When ZrPt3Se5Te3 in P3m1 is calculated with PBE+D3(BJ), the mean density of states in a window of roughly ±0.4 eV centred on EF is 0.337 states/eV per atom. When GeSi2O6 in C222 (+0.5% biaxial strain parallel to (001)) is calculated with rigid-ion Morse (force field), the atomic volume is 15 Å^3/atom. We ran PBE on BaSrHf2O6 in Imm2 and found that its ρ is 7.820 g/cm^3, its average nearest-neighbor distance ⟨dNN⟩ is 2.209 Å, its a-axis length is 5.889 Å, its b is 8.296 Å, its unit-cell edge length c is 5.894 Å and its ⟨dNN⟩ (Hf site, 6-fold coordination) is 2.095 Å. We ran PBE on Li3Au5 in P3m1 and found that its E_f is -0.2 eV per atom. When tellurium (Te) in Pm-3m is calculated with vdW-DF-cx, the bulk modulus is 59 GPa. Experimentally, Te (trigonal chain structure, P3121) has a bulk modulus of 19.4 GPa (high-pressure x-ray diffraction). When cubic perovskite cadmium titanate in Pm-3m is calculated with PBEsol, the energy relative to the R-3 phase is 199.5 meV atom⁻¹. When a sheet of InGaSTe2 (same cell size and shape as InSbSTe2) is calculated with PBEsol (remark: without LO-TO splitting), the highest Γ-point phonon frequency is 197 cm^-1. We ran PBE+U on Ba2NiB2O6 in C2/m and found that its atomic volume is 13 Å^3/atom. When β-cristobalite silica in I-42d (-0.5% biaxial strain parallel to (001)) is calculated with BKS (force field) (remark: doubtful), the ΔE vs. the undeformed cell is 0.150 meV atom⁻¹ and the average in-plane stress (tensile positive) is -0.187 GPa. When ZnCdNi4O8 in F-43m (spin-polarized, FM) is calculated with PBEsol, the E_f is -0.9 eV per atom. We ran PBEsol on aluminum nitride (AlN) in F-43m (+1% biaxial strain parallel to (111)) and found that its calculated minimum direct energy gap is 3.853 eV. Experiment gives AlN (F-43m) a smallest direct gap of 5.93 eV (film, spectroscopic ellipsometry). When spinel cadmium aluminate is calculated with PBE0@PBE, the calculated minimum direct energy gap is 4.933 eV. When Cu2In2S3Se in C2 is calculated with PBEsol, the shortest center-to-vertex distance in the Cu coordination polyhedron is 2.273 Å and the largest Cu–ligand distance in the first coordination shell is 2.429 Å. We ran PBEsol on bcc cobalt and found that its atomic volume is 11 Å^3/atom. When Co (Fm-3m) is measured, the volume is 11.13 Å³/atom (diffraction). We ran r2SCAN on Mo2CuNiAl8 in P4/mmm (-2.4% biaxial strain parallel to (100)) and found that its mean density of states in a window of roughly ±0.4 eV centred on EF is 0.190 states/eV per atom, its ΔE vs. the undeformed cell is 13.79 meV atom⁻¹ and its average in-plane stress (tensile positive) is -5.453 GPa. When zinc-blende cadmium sulphide in F-43m is calculated with PET-OMat-S (machine-learned potential), the highest Gamma-point phonon wavenumber of the calculated cell is 273.8 cm^-1. We ran GFN1-xTB (tight binding) on WMoS2Se2 in P-6m2 (-2.4% biaxial strain parallel to (0001)) (remark: doubtful: it relaxed to a cell whose proportions differ from the given one's by over 8%) and found that its lowest zone-centre optic mode frequency (negative when imaginary) is 23.22 cm^-1. When W2Ni3Co3 in Amm2 (same cell size and shape as W2Rh3Co3) is calculated with PBEsol, the mean density of states in a window of roughly ±0.2 eV centred on EF is 0.897 states/eV per atom, the DOS spin polarization near EF is 4.95 % and the largest atomic spin magnetic moment is 0.189 μ_B. We ran PBE on a sheet of InGe2SbS5 (+2.4% biaxial strain in its plane) (remark: doubtful) and found that its EA is 5.0 eV. When Cs4LiAgV2O8 in Cm (uniaxially strained by -1.5% along [100]) is calculated with PBEsol, the a-axis length is 12.18 Å, the b is 6.030 Å, the unit-cell edge length c is 8.372 Å, the ρ is 4.732 g/cm^3, the average nearest-neighbor distance ⟨dNN⟩ is 2.085 Å and the shortest center-to-vertex distance in the Li coordination polyhedron is 1.932 Å. When AlGaB2N4 in Amm2 (uniaxially strained by +2% along [001]) is calculated with LDA, the direction-averaged hole mass mh (harmonic mean) is 0.629 m_e. When rock-salt sodium chloride in Fm-3m is calculated with optB88-vdW, the calculated bandgap is 5.0 eV. Measurements on it find a band gap of 9.1 eV. We ran r2SCAN on YScAlN3 in Imm2 (uniaxially strained by +3.6% along [001]) and found that its electron band mass is 0.35 m_e. We ran PET-OMAD-S+D3(BJ) (machine-learned potential) on Zr3HfO8 in P4/mmm (3 GPa) and found that its atomic volume is 10 Å^3/atom. When Ta5P6 in P6_3/mcm is calculated with SevenNet-0 (machine-learned potential), the bulk modulus is 129 GPa. We ran GW (G0W0 from PBE) on ZrSiC2 in P63mc (-1% biaxial strain in the (0001) plane) and found that its calculated bandgap is 1.1 eV. When HfTiSnSiO8 in I-4m2 (4 GPa) is calculated with HSE06, the calculated minimum direct energy gap is 4.570 eV. When Fe2OSe in Cmmm (-1% biaxial strain parallel to (001)) is calculated with PBEsol, the total magnetic moment per atom is 0.0 Bohr magnetons per atom. We ran PBE on NaLiTa2O6 in R3 and found that its atomic volume is 12 Å^3/atom. We ran LAK on GeSnO3 in Amm2 and found that its direction-averaged hole mass mh (harmonic mean) is 1.570 m_e. When rock-salt lutetium monoselenide is calculated with PET-OMat-S (machine-learned potential), the atomic volume is 22 Å^3/atom. Experiment gives LuSe (Fm-3m) a volume of 21.67 Å³/atom (diffraction). We ran PBEsol on strontium fluoride (SrF2) in P4_2/mnm (remark: doubtful: it includes the strain energy of another functional's geometry) and found that its E_f is -3.8 eV per atom. In the lab, SrF2 (Fm-3m) shows a formation enthalpy of -1214 kJ/mol (298 K).